[mBEEF] RhPdCuAl in F-43m, (111) biaxial strain, ε = +3%: mean atomic volume = 13.6 Å^3/atom
[rigid-ion Morse (force field)] MgGeO3 (magnesium metagermanate) in R32: mean atomic volume = 9.8 Å^3/atom [experimental value: MgGeO3 (C2/c): volume 10.88 Å³/atom (293 K, diffraction)]
[r2SCAN+rVV10] Ag8Ga in I4/mmm: mean atomic volume = 16.8 Å^3/atom
[TM] ordered ScIn0.75Ga0.25O3 in P-1: mean atomic volume = 11.6 Å^3/atom
[DFT-HSE06] TaVGe2Si2 in C2/m: mean atomic volume = 14.4 Å^3/atom
[r2SCAN+SOC] SnPbSi in P-3m1: mean atomic volume = 31.6 Å^3/atom
[DFT-r2SCAN] ordered In0.5Al1.5NAs in Cm: mean atomic volume = 16.8 Å^3/atom
[DFT-r2SCAN] BiSbGeO5 in Cm: mean atomic volume = 14.6 Å^3/atom
[PET-OMat-S (machine-learned potential)] Ga (gallium) in R-3m, at 3 GPa: mean atomic volume = 21.5 Å^3/atom [experimental value: Ga (Cmcm) at ambient pressure: volume 18.63 Å³/atom (220 K, diffraction)]
[DFT-HSE06] Y2Ge2O7 (yttrium pyrogermanate) in C2/m, (001) biaxial strain, ε = -1%: mean atomic volume = 14.0 Å^3/atom [experimental value: unstrained Y2Ge2O7 (P43212): volume 13.01 Å³/atom (295 K, diffraction)]
[r2SCAN+SOC] Ti3W3Al2C4 in P-3m1: mean atomic volume = 12.5 Å^3/atom
[BEEF-vdW] InCdAs2 in P2/m: mean atomic volume = 26.3 Å^3/atom
[SCAN+rVV10] LiTaNb2O8 in Cm: mean atomic volume = 13.2 Å^3/atom
[Stillinger-Weber (force field)] HgS (mercury sulfide) in R3m: mean atomic volume = 25.1 Å^3/atom [experimental value: HgS (F-43m): volume 25.05 Å³/atom (diffraction)]
[DFT-HSE06] hexagonal iron germanide: mean atomic volume = 15.6 Å^3/atom [experimental value: FeGe (P213): volume 12.89 Å³/atom (diffraction)]
[r2SCAN+SOC] Nb2HfC3 in Immm: mean atomic volume = 11.6 Å^3/atom
[DFT-PBEsol] W8Al3C in P422: mean atomic volume = 14.2 Å^3/atom
[DFT-r2SCAN] NaBeP in P6_3/mmc: mean atomic volume = 17.1 Å^3/atom
[DFT-r2SCAN] Na3MnH6 in R-3: mean atomic volume = 10.6 Å^3/atom
[r2SCAN+rVV10] V2Mn3Si in R-3m (remark: doubtful): mean atomic volume = 12.5 Å^3/atom
[DFT (LDA)] TiMo3 in P4/nmm: mean atomic volume = 15.0 Å^3/atom
[GAM] ScCuSeTe in R-3m: mean atomic volume = 26.2 Å^3/atom
[MACE-MPA-0 (machine-learned potential)] Mg4Cd2TeSe5 in P1: mean atomic volume = 29.2 Å^3/atom
[DFT-r2SCAN] Mo2BGa in P63/mmc: mean atomic volume = 13.5 Å^3/atom